First-principles data

Q: What does r2SCAN+rVV10 give for HfNaTeSe in No. 160 (at 8 GPa)?
A: The density of states within about 0.2 eV of the Fermi energy is 0.384 states/eV per atom and the average band velocity magnitude at E$_F$ is 5.490 10⁵ m/s.

Task: estimate the PET-OMat-S+D3(BJ) (machine-learned potential) result for a sheet of SnPtS4 (-1% biaxial strain in its plane).
Answer: ΔE vs. the undeformed cell 2.369 meV/atom and average in-plane stress σ$_{2D}$ (+ tensile, − compressive) -1.038 N/m

Task: estimate the rev-vdW-DF2 result for ordered MoS$_{0.25}$Se$_{0.25}$Te$_{1.5}$ in No. 6.
Answer: average volume per atom 23.7 Å3/atom

Task: estimate the PBE result for LaGdO$_3$ in No. 156 (biaxial ε$_∥$ = -2%, (0001) plane).
Answer: lattice parameter along the a axis 3.769 angstrom, unit-cell edge length c 6.209 angstrom, mass density 7.481 g/cm³, mean nearest-neighbour distance 2.349 angstrom, d$_{min}$(La–first shell) 2.326 angstrom and longest La–neighbour distance in the first coordination sphere 2.621 angstrom

Q: What does PBE+U give for GdFe8AsP4 in Pmmn?
A: The E$_f$ is -0.55 eV/atom.

Task: estimate the PBE result for NbV$_2$Si$_6$ in No. 12.
Answer: E$_f$ -0.41 eV/atom

Task: estimate the PET-MAD-S 1.6 (machine-learned potential) result for Zn$_6$SeTe$_5$ in No. 65.
Answer: compression modulus 53 GPa

Q: What does PBEsol give for PbTaO$_3$Se in No. 38?
A: The E$_f$ is -1.61 eV/atom.

Q: What does PBEsol give for ordered GaP$_{0.5}$As$_{0.5}$ in No. 115 (cell parameters taken from In$_2$PAs)?
A: The mean nearest-neighbour distance is 2.576 angstrom and the Ga-site bond length averaged over the 4 nearest neighbours is 2.590 angstrom.

Task: estimate the PBEsol result for Rb2SnPbI6 in P4/mmm.
Answer: mass density 4.405 g/cm³, mean nearest-neighbour distance 3.335 angstrom, lattice parameter along the a axis 8.741 angstrom, unit-cell edge length c 6.208 angstrom and Rb-site bond length averaged over the 12 nearest neighbours 4.377 angstrom

Task: estimate the PET-OMat-S (machine-learned potential) result for CuAu-ordered InGaP2 in P-4m2 (-1.5% biaxial strain in the (001) plane).
Answer: ΔE vs. the undeformed cell 3.352 meV/atom and average in-plane normal stress (+ tensile, − compressive) -1.579 GPa

Q: What does PET-OMat-S (machine-learned potential) give for HfZrNbN$_3$ in No. 164 (biaxial ε$_∥$ = +3%, (0001) plane)?
A: The ΔE vs. the undeformed cell is 24.25 meV/atom and the average in-plane normal stress (+ tensile, − compressive) is 11.26 GPa.

Q: What does PET-MAD-S 1.6 (machine-learned potential) give for Ag3In3GaSb in Pm?
A: The wavenumber of the lowest-lying optical phonon at the Brillouin zone centre (negative if imaginary) is 34.17 1/cm.

Task: estimate the SevenNet-0 (machine-learned potential) result for diaspore (HAlO$_2$) in No. 62.
Answer: Hill shear modulus 110.2 GPa, polycrystalline Young's modulus (Hill) 267.8 GPa, isotropic Poisson ratio (VRH) 0.215, longitudinal sound velocity v$_l$ (polycrystalline) 9.572 km/s, isotropic aggregate V$_S$ 5.767 km/s and Debye temperature from elastic constants 969.2 K
Experiment gives it a shear modulus of 117.2 GPa (by Brillouin spectroscopy, on a single crystal). Experiment gives HAlO2 (Pmn21) a longitudinal speed of sound of 10.04 km/s (single crystal, 295 K, Brillouin scattering) and a transverse speed of sound of 6.41 km/s (single crystal, 295 K, Brillouin scattering).

Task: estimate the PBE result for ordered HfGe$_{0.5}$Si$_{0.5}$O$_4$ in No. 47.
Answer: effective mass of electrons 0.32 m0

Q: What does MACE-MPA-0 (machine-learned potential) give for ordered CuIn$_{0.5}$Al$_{0.5}$O$_2$ in No. 164 (remark: without LO-TO splitting)?
A: The highest Γ-point phonon frequency is 711 1/cm.

Q: What does PBEsol give for Au (remark: doubtful)?
A: The isotropic Poisson ratio (VRH) is 0.430 and the longitudinal sound velocity v$_l$ (polycrystalline) is 3.313 km/s.
In the lab, it shows a Poisson's ratio of 0.42 and a longitudinal speed of sound of 3240 m/s, or 3.24 km/s (293 K, hard drawn).

Q: What does PET-MAD-S 1.6 (machine-learned potential) give for Pb$_3$PtS$_8$ in No. 166 (remark: without LO-TO splitting)?
A: The highest Γ-point phonon frequency is 321 1/cm.

Q: What does PBE+U give for MgCdCr$_3$O$_8$ in No. 186?
A: The maximum site-projected spin moment is 2.270 μB.

Task: estimate the MS2 result for manganochromite (MnCr$_2$O$_4$).
Answer: maximum site-projected spin moment 4.351 μB

Task: estimate the LDA result for PbGeNAs in No. 156 (remark: doubtful).
Answer: average band velocity magnitude at E$_F$ 10.21 10⁵ m/s

Q: What does PET-OMAD-S (machine-learned potential) give for HfZrCN in No. 160 (biaxially strained by -2.25% in the (0001) plane, cell otherwise fixed)?
A: The ΔE vs. the undeformed cell is 22.21 meV/atom and the average in-plane normal stress (+ tensile, − compressive) is -13.88 GPa.

Task: estimate the PBE+D3(BJ) result for 3R-NbS$_2$ (sheared by +2.25% between the [0001] and [11$\bar{2}$0] axes).
Answer: mean nearest-neighbour distance 2.462 angstrom, d$_{min}$(Nb–first shell) 2.460 angstrom and longest Nb–neighbour distance in the first coordination sphere 2.471 angstrom

Q: What does HSE06 give for Sn2AsBr in Pmn2_1, #31?
A: The calculated electronic band gap is 0.57 eV.

Task: estimate the r2SCAN result for diamond cubic Si in Fd-3m.
Answer: average volume per atom 20.1 Å3/atom
In the lab, Si (Fd-3m) shows a volume of 20.02 Å³/atom (diffraction).

Task: estimate the r2SCAN result for beta-FeB in Pnma (+1.6% biaxial strain in the (001) plane).
Answer: total magnetic moment per atom 0.93 μ_B/atom
In the lab, unstrained FeB (beta-FeB type, Pnma) shows a saturation moment per atom of 0.55 μB (4 K, magnetometry).

Task: estimate the PBEsol result for RuCoSi2Sb2 in R3m.
Answer: lattice parameter along the a axis 4.160 angstrom, unit-cell edge length c 20.57 angstrom, mass density 7.429 g/cm³, mean nearest-neighbour distance 2.523 angstrom, d$_{min}$(Co–first shell) 2.490 angstrom and longest Co–neighbour distance in the first coordination sphere 2.543 angstrom

Q: What does r2SCAN+rVV10 give for CrTi$_3$ZrN$_5$ in No. 107?
A: The density of states within about 0.2 eV of the Fermi energy is 0.351 states/eV per atom, the spin polarization near the Fermi level is -7.37 % and the maximum site-projected spin moment is 2.273 μB.

Task: estimate the PBE result for rh-In$_2$O$_3$ (biaxial ε$_∥$ = -1.5%, (0001) plane) (remark: doubtful).
Answer: hole effective mass (harmonic mean over directions) 1.378 m0

Task: estimate the PBE result for Hf$_2$VC$_3$ in No. 11.
Answer: density of states within about 0.4 eV of the Fermi energy 0.338 states/eV per atom and energy difference ΔE with respect to the P2/m ordered configuration -30.72 meV/atom

Task: estimate the PBEsol result for InGaMgO$_4$ in No. 160 (-0.5% axial strain in the [0001] direction).
Answer: average volume per atom 11.7 Å3/atom

Task: estimate the MACE-MPA-0 (machine-learned potential) result for ordered In$_{0.5}$Ga$_{0.5}$P$_{0.375}$As$_{0.625}$ in No. 156.
Answer: C44 23.90 GPa, isotropic Poisson ratio (VRH) 0.303, Vickers hardness (empirical model) 4.065 GPa, longitudinal sound velocity v$_l$ (polycrystalline) 4.418 km/s, isotropic aggregate V$_S$ 2.350 km/s and Debye temperature from elastic constants 265.0 K